{"formula": "Sc2In3AlN6", "case": "(010)-oriented slab, about 10 Å thick (on the ordered crystal's own axes)", "xc": "rSCAN", "ionization energy [eV]": 4.14}
{"formula": "In6P5Sb", "sg": "Pm", "case": "Hg substituting for In (site 6 of 6), 1 in 12", "xc": "TPSS", "remark": "doubtful: it includes the strain energy of another functional's geometry", "substitution energy [eV]": 1.22}
{"formula": "Ge2SSe", "sg": "Pmc2_1, orthorhombic", "case": "2D sheet, 1 layer", "xc": "SCAN", "computed band gap [eV]": 1.49, "expt.": "bulk Ge2SSe (alloy, Pnma): band gap 1.38 eV (polarised absorption and photoreflectance)"}
{"formula": "BaSrSi4", "sg": "P2/m, monoclinic", "case": "neutral missing silicon atom (site 1 of 2), 24-atom cell, from the pure elements", "xc": "DFT-PBEsol", "formation energy [eV]": 0.97}